Calculated properties

| Compound | Space group | Case | Method | Remark | Result | observed |
|---|---|---|---|---|---|---|
| Zn3S2Te | I-4m2 | - | WC | - | elastic stiffness c33 83.92 GPa; elastic stiffness c44 32.70 GPa; ν_VRH 0.330; speed of sound (longitudinal, polycrystalline) 4.541 km/s; transverse acoustic velocity v_T in polycrystalline form 2.288 km/s; θ_D from elastic constants 270.9 K | - |
| hexagonal ReB2 | P63/mmc | at 1.5 GPa | TPSS | - | mean density of states in a window of roughly ±0.2 eV centred on E_F 0.215 states/eV per atom | - |
| Pd3PtAl3Ge | R3 | +1.6% biaxial strain parallel to (0001) | DFT (PBEsol) | - | atomic volume 15 Å^3/atom | - |
| cubic perovskite PbSnO3 | Pm-3m | - | HSE06@PBE | - | calculated smallest direct gap 4.152 eV | PbSnO3 (Fd-3m): band gap 2.8 eV (powder, UV-vis diffuse reflectance) |
| Fe2Co3Ni3 | P4mm | - | SevenNet-0 (machine-learned potential) | - | minimum optical phonon frequency ω_min at the Γ point (imaginary modes negative) 114.5 1/cm | - |
| KScZr2O6 | Amm2 | - | DFT (PBE) | - | electron effective mass m* 1.65 m₀ | - |
| CuPt-ordered In0.5Ga0.5P | R3m | +3% biaxial strain parallel to (0001) | DFT (PBEsol) | - | a-axis lattice constant 4.119 Å; cell parameter along the c axis 19.37 Å; crystal density 4.313 g cm⁻³; mean nearest-neighbor separation 2.428 Å; minimum first-shell distance around In 2.533 Å; d_max from In to its first coordination shell 2.549 Å | - |
| MoPt2-type VNi2 | - | - | SCAN | - | mean density of states in a window of roughly ±0.2 eV centred on E_F 0.813 states/eV per atom; average electron speed at the Fermi level 3.624 10⁵ m/s | - |
| Bi2FeNiO6 | R3 | - | DFT (PBEsol) | - | magnetic moment per atom 0.4 μB/atom | - |
| BVCSn | R3m | - | PBE+D3(BJ) | - | mean density of states in a window of roughly ±0.2 eV centred on E_F 0.547 states/eV per atom; average electron speed at the Fermi level 2.243 10⁵ m/s | - |
| Ca2CrO4 | I4/mmm | +1.5% biaxial strain in the (001) plane | DFT (PBE) | - | atomic volume 12 Å^3/atom | - |
| Zn3InGaO6 | R3m | -3% [0001] uniaxial strain | DFT (PBE) | - | electron effective mass m* 0.18 m₀ | unstrained Zn3InGaO6 (R-3m): electron mass 0.2 m_e (Seebeck coefficient against carrier density) |
| InBN2 | P-4m2 | - | PET-OMat-S (machine-learned potential) | - | minimum optical phonon frequency ω_min at the Γ point (imaginary modes negative) 238.0 1/cm | - |
| Al3As2Sb | I-4m2 | - | r2SCAN meta-GGA | - | atomic volume 25 Å^3/atom | - |
| IrIn6Si2O8 | Fm-3m | -1.2% biaxial strain parallel to (001) | SevenNet-0 (machine-learned potential) | - | atomic volume 16 Å^3/atom | - |
| ordered Ta0.25Nb0.75P | C2 | +1.5% [100] uniaxial strain | r2SCAN meta-GGA | - | energy difference ΔE with respect to the unstrained lattice 4.123 meV atom⁻¹; longitudinal stress in uniaxial tension (+) or compression (−) 5.635 GPa | - |
| MnFe3Pd2Ni2 | P4mm | - | DFT (PBE) | - | atomic volume 13 Å^3/atom | - |
| SrFe2HfO6 | P4/mmm | - | DFT-LDA | - | crystal density 8.033 g cm⁻³; mean nearest-neighbor separation 1.972 Å; a-axis lattice constant 3.648 Å; cell parameter along the c axis 7.361 Å; mean distance between the hafnium site and the 12 closest atoms 2.440 Å | - |
| RhCuAl | Fmmm | - | DFT-LDA | doubtful: it includes the strain energy of another functional's geometry | formation energy -0.2 eV/atom | - |
| Nb2Si2CGe3 | Cmm2 | - | r²SCAN+rVV10 | - | mean density of states in a window of roughly ±0.4 eV centred on E_F 0.375 states/eV per atom | - |
| ordered Hf0.5Ti0.5NbSi2 | Pm | -1.5% biaxial strain parallel to (100) | r2SCAN meta-GGA | - | a-axis lattice constant 5.124 Å; unit cell dimension b 3.661 Å; cell parameter along the c axis 6.492 Å; crystal density 7.152 g cm⁻³; mean nearest-neighbor separation 2.489 Å; minimum first-shell distance around Nb 2.580 Å | - |
| BiSb3Te6 | - | sheet | DFT (PBEsol) | - | a-axis lattice constant 4.261 Å; unit cell dimension b 7.393 Å; mean nearest-neighbor separation 3.009 Å; geometric thickness (center to center of the outermost atoms) 7.410 Å | - |
| Cu2In2Se3S | C2 | -0.8% uniaxial strain along [010] | DFT (PBE) | doubtful: the gap is so narrow that the bands may be crossed or inverted | calculated bandgap energy 0.0 eV | CuInSe1.5S0.5 (alloy, I-42d): band gap 1.1 eV (film, 295 K, optical transmission) |
| ScBiTi2O6 | R3 | - | DFT (PBE) | - | crystal density 6.235 g cm⁻³; mean nearest-neighbor separation 2.059 Å; a-axis lattice constant 5.568 Å; cell parameter along the c axis 13.26 Å; average distance from the Ti site to the atoms in its nearest-neighbour shell 2.048 Å | - |
| TiSe2 | - | sheet, in-plane strain: +1%, biaxial | GFN1-xTB (tight binding) | - | energy difference ΔE with respect to the unstrained lattice 0.768 meV atom⁻¹; mean in-plane stress (σ_xx + σ_yy)/2 (negative in compression) 0.392 N/m | - |
| Au9Ag2CuIn3 | P3m1 | at 8 GPa | r2SCAN meta-GGA | - | mean density of states in a window of roughly ±0.4 eV centred on E_F 0.291 states/eV per atom | - |
| cubic CuTi2S4 | - | +2% biaxial strain parallel to (001) | MACE-MPA-0 (machine-learned potential) | - | atomic volume 18 Å^3/atom | unstrained CuTi2S4 (Fd-3m): volume 17.89 Å³/atom (293 K, diffraction) |
| MgSnBi2 | R3m | - | DFT (PBE) | - | formation energy 0.0 eV/atom | - |
| LaAlH6 | R-3m | +1% biaxial strain parallel to (0001) | MACE-MPA-0+D3(BJ) (machine-learned potential) | - | minimum optical phonon frequency ω_min at the Γ point (imaginary modes negative) -251.1 1/cm | - |
| L10 NiFe | P4/mmm | +0.5% [100] uniaxial strain | MACE-MPA-0 (machine-learned potential) | - | energy difference ΔE with respect to the unstrained lattice 0.224 meV atom⁻¹; longitudinal stress in uniaxial tension (+) or compression (−) 1.242 GPa | - |
| Ge5Si | P-3m1 | -1% biaxial strain parallel to (0001) | PET-OMAD-S (machine-learned potential) | - | minimum optical phonon frequency ω_min at the Γ point (imaginary modes negative) 39.49 1/cm | - |
| Zr2VRu3Si3 | Amm2 | +2.4% biaxial strain parallel to (001) | DFT (PBE) | - | calculated bandgap energy 0.0 eV | - |